Formula & Symmetry & Case & Theory & Remark & Result & experiment \\
\hline
stishovite (silica) & P4$_2$/mnm & - & HLE17 & - & calculated widest gap near the Fermi level 5.882 eV; calculated gap between filled and empty levels 5.882 eV & optical gap = 8.75 eV (single crystal, 290 K, optical absorption threshold) \\
ordered Ta$_{0.8}$Nb$_{0.2}$Mo(101) surface & P4/mmm & 9.4 Å slab & optB88-vdW & - & density of states within about 0.2 eV of the Fermi level 0.897 states/eV per atom & - \\
YCuAl & P-62m & - & PET-OMat-S (machine-learned potential) & - & energy of formation -0.46 eV per atom & - \\
CsYIn2Br6 & R3 & neutral Y-on-In antisite (site 2 of 2), 30-atom cell & GGA-PBEsol & - & net spin moment of the cell 2 μB; largest spin moment on one atom 0.447 μB & - \\
TiPtPdAu(100) surface & I-4m2 & 7.9 Å slab & r²SCAN & - & density of states within about 0.2 eV of the Fermi level 0.887 states/eV per atom & - \\
Sr$_2$Ag$_2$PBi & P3m1 & - & PET-OMAD-S (machine-learned potential) & - & volume 25.9 Å³ per atom & - \\
ZrAg$_4$(110) surface & I4/m & 18.5 Å slab & GGA-PBEsol & - & density of states within about 0.2 eV of the Fermi level 0.359 states/eV per atom & - \\
sodium bismuthide (Na$_3$Bi) & P-3c1 & (10-11)-oriented surface, 10.3 Å slab & HSE & - & surface energy 0.42 J/m² & - \\
TiTaAl$_4$ & I-4m2 & neutral nitrogen interstitial defect (N$_{\mathrm{i}}$), vs. pure elements, 24 atoms/cell & r²SCAN & - & defect formation energy -0.75 eV & - \\
Y$_3$Cu$_4$Si$_2$ & C2/m & neutral vacant yttrium site (VY) (site 2 of 2), vs. pure elements, 27 atoms/cell & HSE & doubtful: it includes the strain energy of another functional's geometry & defect formation energy 4.23 eV & - \\
YNiGa(010) surface & Pnma & 6.4 Å slab & r²SCAN & - & density of states within about 0.2 eV of the Fermi level 0.820 states/eV per atom & - \\
WNi2 & Immm & neutral Ni vacancy, 27-atom cell, Ni-rich & GGA-PBEsol & - & defect formation energy 2.43 eV & - \\
AgMnInTe$_3$ & P1 & neutral silver on the manganese site (AgMn), 36-atom host supercell & DFT-LDA & doubtful: the moment doesn't fit the electron count, so bands are partly filled on this k-mesh & net spin moment of the cell 4.354 μB; largest spin moment on one atom 4.588 μB & - \\
CaCo2As2 & P4/nmm & (100) surface, 8.1 Å film & r²SCAN & doubtful & work function 3.96 eV & - \\
Y$_2$NiPdAs$_2$ & Pmc2$_1$ & - & r²SCAN & - & energy of formation -1.24 eV per atom & - \\
SrPtAl$_3$ & Fmm2 & - & GGA-PBEsol & - & elastic Debye temperature 307.2 K & - \\